DFT results

MgV3O7 [No. 62] was studied in Boltzmann equation in the hybrid HSE06 (remark: without scattering by spins), where its orientation-averaged phonon thermal conductivity at 300 K calculated with the HSE06 hybrid functional equals 2.61 W m⁻¹ K⁻¹.
PbYCuS3 [No. 62] was studied in r²SCAN+rVV10, where its atomic volume equals 21.4 Å^3/atom.
Within r2SCAN, La2W2N5H [No. 38] is found to have an atomic volume of 12.5 Å^3/atom.
As measured, CdSe (P63mc) has a density of 5.74 g/cm³ (300 K) and a cohesive energy of 484 kJ/mol (heats of formation). Within r2SCAN, cadmium selenide (CdSe) [No. 154] is found to have a density ρ of 6.28 g/cm3, an E_compound − E_competing phases of 90 meV/atom and a cohesive energy of 2.47 eV/atom.
Within r2SCAN, ScZr7 [No. 187] (spin-orbit: if heavy) is found to have an electrical resistivity of a square nanowire 8 nm wide at 300 K (r2SCAN, with any SOC correction) of 62.0 micro-ohm cm.
Within r2SCAN, MgCo2Mn2O8 [No. 44] is found to have an atomic volume of 10.1 Å^3/atom.
Hf3Ga2 [No. 127] was studied in r2SCAN (remark: the magnetic order is undecided), where its maximum magnetic moment on an individual atom equals 0.26 Bohr magnetons, its volume magnetization μ_0M equals 0.00 T, its unsigned degree of spin polarisation at E_F equals 0.00 % and its ferromagnetic stabilization energy relative to the lowest competing magnetic order equals -1 meV per magnetic atom.
Within r2SCAN, Tm5Cd3 [No. 193] is found to have an atomic volume of 26.6 Å^3/atom.
The (10-11) surface of DyNi6Si4 [P-6m2] (no spin) was studied in r2SCAN, where its specific surface energy equals 1.88 J/m².
Within r2SCAN, Sr2CuFeO3S [No. 129] is found to have a density ρ of 5.26 g/cm3, an E_compound − E_competing phases of -5 meV/atom and a cohesive energy of 5.07 eV/atom.
Zr3TiN4 [No. 166] was studied in r2SCAN, where its net magnetization equals 0.00 μ_B/atom.
BiSb [R3m] was studied in HSE06 with spin-orbit coupling, where its HSE06 band gap including spin–orbit coupling equals 0.00 eV and its topological energy gap from the HSE06 hybrid functional equals 0.00 eV.
As measured, Nd2O2Te (I4/mmm) has a volume of 20.75 Å³/atom (diffraction). Within HSE06, neodymium oxytelluride (Nd2O2Te) [No. 139] is found to have an atomic volume of 21.2 Å^3/atom.
Within r2SCAN, Na4Cu3FeO8 [No. 166] is found to have a shear modulus μ of 79 GPa and an E-modulus of 197 GPa.
PbHfS3 [No. 62] (wavelength: 355, thickness: 2000, diameter: 80, bias: 5, gap: HSE06, bands: hse06) was studied in AMSET (on HSE06's bands), where its μ_e in the photodiode equals 22.5 cm²/Vs and its mobility μ_p of holes in the photodiode material equals 20.1 cm²/Vs.
CuInAl4S8 [No. 216] was studied in r2SCAN, where its net magnetization equals 0.00 μ_B/atom.
Within r²SCAN, from the optical spectrum, AgAu5Si [No. 123] is found to have a Drude plasma frequency of 7.29 eV.
Within r2SCAN, Ta2Ga3Al3 [No. 115] is found to have a density ρ of 8.69 g/cm3, an E_compound − E_competing phases of -1 meV/atom, a cohesive energy of 4.72 eV/atom and a D(E_F) of 0.13 per eV per atom.
CdGeO3 [C2/c] was studied in HSE06, where its net magnetization equals 0.00 μ_B/atom.
NaAgGa2O4 [No. 164] was studied in r2SCAN, where its atomic volume equals 11.1 Å^3/atom.
Within r2SCAN, a Hf2ZnC(001) slab [No. 63] is found to have an E_vac − E_F of 3.95 eV.
a NbVGeC(10-12) slab [No. 164] was studied in r2SCAN, where its E_vac − E_F equals 3.82 eV.
Within HSE06 with independent particles, at long wavelengths, Ca3MnO4 [No. 12] is found to have a static birefringence Δn (HSE06, IPA) of 0.007 and a static refractive index (HSE06, independent-particle approximation) of 1.84.
Mn2RhSn3 [No. 65] was studied in r2SCAN, where its maximum magnetic moment on an individual atom equals 3.66 Bohr magnetons, its volume magnetization μ_0M equals 0.00 T, its unsigned degree of spin polarisation at E_F equals 0.00 % and its ferromagnetic stabilization energy relative to the lowest competing magnetic order equals -123 meV per magnetic atom.